Simulation summary

ErPt<sub>2</sub> [#227] by SCAN -> volume per atom 17.8 Å³ per atom; vs experiment: volume = 18.11 Å³/atom (diffraction)
CsCl-type ScCu by PET-OMat (a learned potential that was trained on PBE), at its own relaxed structure and not DFT's -> heat of formation -0.28 eV/atom
wakefieldite-(Nd) (neodymium orthovanadate), on the r2SCAN structure by mTASK (remark: 4f levels left out) -> calculated electronic band gap 4.21 eV; vs experiment: optical gap = 3.72 eV (zircon, single crystal, 298 K, direct, from Urbach-edge fit, optical absorption)
tetragonal WSi2 [I4/mmm] by BLYP -> aggregate shear modulus 161 GPa, polycrystalline Young's modulus E 375 GPa, ν<sub>iso</sub> 0.160, C11 369 GPa, C12 86.4 GPa, C13 75.8 GPa; vs experiment: shear modulus = 204 GPa, Young's modulus = 438 GPa (tetragonal), Poisson's ratio = 0.14, C11 = 442.8 GPa, C12 = 121.7 GPa, C13 = 81 GPa
orthorhombic silver metaniobate [#57] by vdW-DF-cx -> volume per atom 12.1 Å³ per atom; vs experiment: volume = 12.15 Å³/atom (292 K, diffraction)
double perovskite Ba<sub>2</sub>YbTaO<sub>6</sub> by HSEsol -> lattice constant a 8.327 Å; vs experiment: a = 8.39 Å (diffraction)
rock-salt sodium fluoride [#225] by revPBE+D3 -> heat of formation -2.79 eV/atom; vs experiment: formation enthalpy = -136 kcal/mol, or -2.949 eV/atom (from solid metal and gaseous halogen)
rock-salt sodium bromide [#225] by DFT-PBE -> aggregate shear modulus 11.3 GPa, polycrystalline Young's modulus E 28.4 GPa, ν<sub>iso</sub> 0.257, C11 38.7 GPa, C12 10.0 GPa, C13 10.0 GPa; vs experiment: shear modulus = 11 GPa (cubic, polycrystal, 293 K), Young's modulus = 30 GPa (polycrystal, 298 K), Poisson's ratio = 0.264 (rock salt, 295 K, Hill average of single-crystal elastic constants, ultrasonic pulse), C11 = 40.37 GPa (NaCl type, single crystal, 298 K, adiabatic), C12 = 9.86 GPa (NaCl structure, single crystal, 4.2 K, adiabatic)
neodymium hexaboride (NdB<sub>6</sub>) [#221] by PBE+D3 -> aggregate shear modulus 115 GPa, polycrystalline Young's modulus E 284 GPa, ν<sub>iso</sub> 0.239, C11 482 GPa, C12 31.5 GPa, C13 31.5 GPa; vs experiment: C11 = 469 GPa (single crystal, 200 K, ultrasonic), C12 = 73 GPa (single crystal, 200 K, ultrasonic)
scandium(III) fluoride (ScF<sub>3</sub>) [#221] by vdW-DF2 -> volume per atom 17.1 Å³ per atom; vs experiment: volume = 16.15 Å³/atom (300 K, diffraction)
Ba<sub>2</sub>Cu<sub>3</sub>O<sub>4</sub>Cl<sub>2</sub> [#139] by r2SCAN+U -> calculated electronic band gap 0.49 eV
Sr<sub>2</sub>SnS<sub>3</sub>F<sub>2</sub> [#62] by optB88-vdW -> volume per atom 21.0 Å³ per atom; vs experiment: volume = 20.79 Å³/atom (diffraction)
Sc<sub>5</sub>Si<sub>3</sub> [#193] by BEEF-vdW, with its ensemble's spread -> heat of formation -0.75 eV/atom; vs experiment: formation enthalpy = -719.1 kJ/mol (solute-solvent drop calorimetry at 1473 K)
otavite (CdCO3) [R-3c] by HSEsol -> lattice constant a 4.901 Å, lattice constant c 16.173 Å; vs experiment: a = 4.92, c = 16.298 Å (diffraction)
cubic cobaltous oxide [#225] by DFT-r2SCAN -> lattice constant a 4.230 Å; vs experiment: a = 4.25 Å (rock salt)
potassium trihydrogen selenite (KH<sub>3</sub>Se<sub>2</sub>O<sub>6</sub>) [#60] by DFT-r2SCAN -> cohesion energy 3.59 eV/atom
Cr<sub>3</sub>Ir [#223] by r2SCAN+D4 -> lattice constant a 4.697 Å; vs experiment: a = 4.668 Å (A15)
rock-salt RbF [Fm-3m] by DFT-r2SCAN -> B<sub>0</sub> 30 GPa; vs experiment: bulk modulus = 27.3 GPa (NaCl type)
AgPd(IO3)3 [P-1] by DFT-HSE06 (remark: it relaxed far from the starting structure) -> volume per atom 16.8 Å³ per atom; vs experiment: volume = 15.61 Å³/atom (173 K, diffraction)
aluminium antimonide (AlSb) by SCAN (remark: without LO-TO splitting) -> top zone-centre optical mode 318 cm⁻¹; vs experiment: highest zone-centre phonon = 319 cm⁻¹ (infrared reststrahlen reflectivity)
B2 caesium iodide by SCAN -> P-wave velocity 2.29 km s⁻¹, transverse sound velocity v<sub>t</sub> 1.33 km s⁻¹, Debye temperature 120 K; vs experiment: longitudinal speed of sound = 2.225 km/s (CsCl type, 286 K, Hill average of single-crystal elastic constants, ultrasonic pulse), transverse speed of sound = 1.276 km/s (CsCl type, 286 K, Hill average from single-crystal constants, ultrasonic pulse), Debye temperature = 128 K (CsCl structure, calorimetric, near 0 K, low-temperature specific heat)
alpha-dibismuth trimolybdenum dodecaoxide, on the r2SCAN structure by r2SCAN0 -> calculated direct gap E<sub>g</sub>^dir 4.66 eV; vs experiment: band gap = 2.88 eV
B20 chromium monosilicide by BLYP -> lattice constant a 4.664 Å; vs experiment: a = 4.607 Å (cubic T^4_1, powder, XRD)
erbium disilicide (ErSi<sub>2</sub>) [#191] by PBE+D3 -> volume per atom 18.0 Å³ per atom
Pb5S2I6 [C2/m] by DFT-r2SCAN -> volume per atom 37.5 Å³ per atom; vs experiment: volume = 35.26 Å³/atom (diffraction)
CsCl-type thallium monobromide [#221], on the r2SCAN+rVV10 structure by G0W0 from r2SCAN, plus r2SCAN's shift by spin-orbit coupling -> calculated electronic band gap 2.64 eV; vs experiment: band gap = 2.68 eV (CsCl type)
fluorite-type lutetium dihydride [#225] by vdW-DF-cx -> lattice constant a 4.973 Å; vs experiment: a = 5.036 Å (face-centred cubic (fluorite type), powder, X-ray diffraction refinement)
K<sub>2</sub>EuGeSe<sub>5</sub> [#14] by DFT-PBEsol -> calculated electronic band gap 0.12 eV; vs experiment: band gap = 1.84 eV (monoclinic)
silicon(IV) iodide (SiI<sub>4</sub>) [#205] by r2SCAN-L -> volume per atom 45.8 Å³ per atom; vs experiment: volume = 42.98 Å³/atom (diffraction)
scheelite-type lithium gadolinium tetrafluoride by DFT-r2SCAN -> C33 161 GPa, C44 38.2 GPa, C66 24.6 GPa
Li<sub>2</sub>ZnSnSe<sub>4</sub> [#7], on the r2SCAN structure by QSGW -> calculated electronic band gap 3.63 eV; vs experiment: band gap = 2.0 eV (powder, diffuse reflectance)
lithium calcium aluminium fluoride (LiCaAlF<sub>6</sub>) [#163] by rev-vdW-DF2 -> lattice constant a 5.031 Å, lattice constant c 9.648 Å; vs experiment: a = 5.008, c = 9.642 Å (diffraction)